Simulation summary

| Crystal | Symmetry | Method | Net magnetic moment [μB per atom] | observed |
|---|---|---|---|---|
| half-Heusler GdAuPb | - | GGA-PBE | 0.00 | - |
| Mo$_{3}$Be$_{8}$Al | R3m, #160 | r²SCAN | 0.00 | - |
| gadolinium tungsten carbide (GdWC₂) | No. 62 | r²SCAN | 0.00 | - |
| SrBi4Te4 | P-3m1 | r2SCAN+rVV10 | 0.00 | - |
| Cs5AuTe2 | Cmcm | GGA-PBE | 0.00 | - |
| Li$_{3}$Ni$_{2}$In$_{3}$ | I$\bar{4}$2d, #122 | r²SCAN | 0.00 | - |
| Mg$_{7}$Pd | Im$\bar{3}$m, #229 | r²SCAN | 0.00 | - |
| W2CoB2 | P4/mbm | r²SCAN | 0.00 | - |
| AgNiCoF$_{6}$ | Cccm, #66 | r2SCAN+U | 0.00 | - |
| Li$_{3}$Cr$_{2}$VO$_{6}$ | C2/m, #12 | r2SCAN+U | 0.00 | - |
| CsFe$_{2}$O$_{4}$ | I$\bar{4}$, #82 | r²SCAN | 0.14 | - |
| Mn$_{2}$CoAs$_{2}$ | P2$_{1}$/m, #11 | r²SCAN | 0.00 | - |
| KCoAsO$_{4}$ | R$\bar{3}$, #148 | r2SCAN+U+rVV10 | 0.00 | saturation moment per atom 0.3143 μB (powder, in a saturating field, 2 K, SQUID magnetisation) |
| Sr$_{2}$CoOsO$_{6}$ | P$\bar{1}$, #2 | r²SCAN | 0.00 | - |
| Ca$_{3}$BeTiN$_{4}$ | P$\bar{1}$, #2 | r²SCAN | 0.00 | - |
| CsNa$_{2}$Sb | Fm$\bar{3}$m, #225 | r2SCAN+rVV10 | 0.00 | - |